DFT results

At the MACE-MPA-0 (machine-learned potential) level, tetragonal AuAg3 [#139] (-3% equibiaxial strain in (001), other strain components zero) (remark: without LO-TO splitting) shows a highest phonon wavenumber at q = 0 (without LO–TO splitting) of 169 cm⁻¹.

At the r2SCAN level, trigonal Zn3Cd2HgTe6 [#156] (remark: without LO-TO splitting) shows a highest phonon wavenumber at q = 0 (without LO–TO splitting) of 191 cm⁻¹.

At the MACE-MPA-0 (machine-learned potential) level, rhombohedral YInS2 [#166] (at the lattice parameters of ScInS2) (remark: without LO-TO splitting) shows a highest phonon wavenumber at q = 0 (without LO–TO splitting) of 288 cm⁻¹.

According to PBEsol, tetragonal SrFeCoSi2 [#119] (+2.25% equibiaxial strain in (001), other strain components zero) (remark: without LO-TO splitting) has a highest phonon wavenumber at q = 0 (without LO–TO splitting) of 395 cm⁻¹.

According to PBEsol, AgCu5 [P4/mmm] (at 5 GPa) (remark: without LO-TO splitting) has a highest phonon wavenumber at q = 0 (without LO–TO splitting) of 268 cm⁻¹.

At the PBEsol level, monoclinic In5PAs2Sb2 [#12] (+6.75% shear deformation between [001] and [010]) (remark: without LO-TO splitting) shows a highest phonon wavenumber at q = 0 (without LO–TO splitting) of 228 cm⁻¹.

According to r2SCAN, Pd2CuSn2 [P-3m1] (on the lattice of Pd2AgSn2) (remark: without LO-TO splitting) has a highest phonon wavenumber at q = 0 (without LO–TO splitting) of 177 cm⁻¹.

According to PBEsol, tetragonal LaZnGe [#129] (remark: without LO-TO splitting) has a highest phonon wavenumber at q = 0 (without LO–TO splitting) of 176 cm⁻¹.

According to r2SCAN, CoCu7 [Fm-3m] (remark: not the ground state; doubtful; without LO-TO splitting) has a highest phonon wavenumber at q = 0 (without LO–TO splitting) of 269 cm⁻¹.

At the r2SCAN+D3(BJ) level, InGaTe2 [P3m1] (remark: without LO-TO splitting) shows a highest phonon wavenumber at q = 0 (without LO–TO splitting) of 248 cm⁻¹.

According to r2SCAN, triclinic InGaAs2O8 [#2] (at the lattice parameters of InGaSb2O8) (remark: without LO-TO splitting) has a highest phonon wavenumber at q = 0 (without LO–TO splitting) of 659 cm⁻¹.

According to Stillinger-Weber (force field), tetragonal Cd5SeTe4 [#119] (remark: without LO-TO splitting) has a highest phonon wavenumber at q = 0 (without LO–TO splitting) of 237 cm⁻¹.

According to r2SCAN, orthorhombic HfNb3Sn2 [#38] (remark: without LO-TO splitting) has a highest phonon wavenumber at q = 0 (without LO–TO splitting) of 210 cm⁻¹.

At the PBEsol level, orthorhombic SnPtS4 [#74] (remark: without LO-TO splitting) shows a highest phonon wavenumber at q = 0 (without LO–TO splitting) of 340 cm⁻¹.

At the HSE06 level, MoPt [Pmma] (+1% uniaxial strain along [001]) (remark: without LO-TO splitting) shows a highest phonon wavenumber at q = 0 (without LO–TO splitting) of 225 cm⁻¹.

According to PBEsol, orthorhombic Ag2HgSiS4 [#31] (remark: without LO-TO splitting) has a highest phonon wavenumber at q = 0 (without LO–TO splitting) of 507 cm⁻¹.

At the PET-MAD-S 1.6 (machine-learned potential) level, hexagonal ScCuSi [#194] (remark: without LO-TO splitting) shows a highest phonon wavenumber at q = 0 (without LO–TO splitting) of 361 cm⁻¹.

According to r2SCAN, Pb3SnTe4 [Cmmm] (remark: without LO-TO splitting) has a highest phonon wavenumber at q = 0 (without LO–TO splitting) of 110 cm⁻¹. As measured, Sn0.25Pb0.75Te (alloy, Fm-3m) has a highest zone-centre phonon of 35.7 cm⁻¹ (film, 300 K, infrared reflectivity).

At the PET-OMat-S (machine-learned potential) level, rhombohedral Ba4N2HI [#166] (remark: without LO-TO splitting) shows a highest phonon wavenumber at q = 0 (without LO–TO splitting) of 650 cm⁻¹.

At the BEEF-vdW level, tetragonal MgAl [#123] (remark: without LO-TO splitting) shows a highest phonon wavenumber at q = 0 (without LO–TO splitting) of 280 cm⁻¹.

At the PET-OMat-S (machine-learned potential) level, orthorhombic Ti5Mo3 [#25] (remark: without LO-TO splitting) shows a highest phonon wavenumber at q = 0 (without LO–TO splitting) of 254 cm⁻¹.

At the r2SCAN+D3(BJ) level, triclinic Sb2SnSe5 [#1] (-2.4% equibiaxial strain in (001), other strain components zero) (remark: without LO-TO splitting) shows a highest phonon wavenumber at q = 0 (without LO–TO splitting) of 253 cm⁻¹.

According to LDA, B2 ruthenium aluminide [#221] (+4.5% shear deformation between [001] and [110]) (remark: without LO-TO splitting) has a highest phonon wavenumber at q = 0 (without LO–TO splitting) of 360 cm⁻¹.

According to PBEsol, monoclinic Ga3AlSb4 [#6] (remark: without LO-TO splitting) has a highest phonon wavenumber at q = 0 (without LO–TO splitting) of 313 cm⁻¹.

According to r2SCAN, trigonal La2YO3 [#164] (under biaxial strain of -1.2% in the (0001) plane) (remark: without LO-TO splitting) has a highest phonon wavenumber at q = 0 (without LO–TO splitting) of 393 cm⁻¹.

According to HSE06, trigonal Na2ThAs2 [#164] (under biaxial strain of -1.2% in the (11-20) plane) (remark: without LO-TO splitting) has a highest phonon wavenumber at q = 0 (without LO–TO splitting) of 204 cm⁻¹.

According to r2SCAN, tetragonal Hg2ZnSe2Te [#119] (remark: without LO-TO splitting) has a highest phonon wavenumber at q = 0 (without LO–TO splitting) of 184 cm⁻¹.

According to r2SCAN, RuB2 [Pmmn] (+1.5% shear strain between [001] and [100]) (remark: without LO-TO splitting) has a highest phonon wavenumber at q = 0 (without LO–TO splitting) of 833 cm⁻¹.

At the EAM (force field) level, monoclinic Fe2Pt3Ni [#12] (remark: without LO-TO splitting) shows a highest phonon wavenumber at q = 0 (without LO–TO splitting) of 238 cm⁻¹.

At the SevenNet-l3i5 (machine-learned potential) level, trigonal Eu2O2Se [#164] (uniaxially strained by -1% along [11-20]) (remark: without LO-TO splitting) shows a highest phonon wavenumber at q = 0 (without LO–TO splitting) of 366 cm⁻¹.

At the LDA level, monoclinic Li3BiSe3S [#8] (remark: without LO-TO splitting) shows a highest phonon wavenumber at q = 0 (without LO–TO splitting) of 456 cm⁻¹.

According to r2SCAN, tetragonal Ba2InO3Br [#129] (under biaxial strain of +2% in the (001) plane) (remark: without LO-TO splitting) has a highest phonon wavenumber at q = 0 (without LO–TO splitting) of 589 cm⁻¹.